{"formula": "LaGd2SnO", "sg": "P4/mmm", "xc": "PBEsol+U", "remark": "not the ground state", "volume [Å³/atom]": 23.0}
{"formula": "beta-Mn2V2O7", "sg": "C2/m", "case": "-1.6% biaxial strain in the (001) plane", "xc": "r²SCAN+rVV10", "volume [Å³/atom]": 12.0, "experiment": "unstrained Mn2V2O7 (C2/m): volume = 12.85 Å³/atom (diffraction)"}
{"formula": "MgCdSc3Ag", "sg": "I4/mmm", "case": "biaxial ε_∥ = -1%, (110) plane", "xc": "r2SCAN", "volume [Å³/atom]": 21.3}
{"formula": "Pt2Al3", "sg": "P-3m1", "case": "uniaxial [0001] strain of -2.4%", "xc": "rMS-RPBEl", "volume [Å³/atom]": 15.9}
{"formula": "Ga3BN2Sb2", "sg": "Pm", "xc": "PBEsol", "volume [Å³/atom]": 16.5}
{"formula": "hexagonal tungsten monocarbide", "case": "uniaxial [1-100] strain of -1.2%", "xc": "LDA", "volume [Å³/atom]": 10.1, "experiment": "unstrained WC (P-6m2): volume = 10.38 Å³/atom (diffraction)"}
{"formula": "ordered ZnS0.6Se0.4", "sg": "Cm", "xc": "PBEsol", "volume [Å³/atom]": 20.5}
{"formula": "YSiGe", "sg": "P63/mmc", "xc": "PBEsol", "volume [Å³/atom]": 19.8}
{"formula": "Sc2NiSi4", "sg": "Ibam", "xc": "r2SCAN", "volume [Å³/atom]": 17.0}
{"formula": "Bi2Ge2O7", "sg": "Fd-3m", "case": "uniaxial [001] strain of -1.2%", "xc": "PBEsol", "volume [Å³/atom]": 11.9}
{"formula": "fcc argon", "sg": "Fm-3m", "case": "biaxial ε_∥ = +1.6%, (111) plane", "xc": "LDA", "volume [Å³/atom]": 30.7}
{"formula": "GaAl5P4As2", "sg": "Cm", "case": "biaxial ε_∥ = +2%, (001) plane", "xc": "PBEsol", "volume [Å³/atom]": 21.7}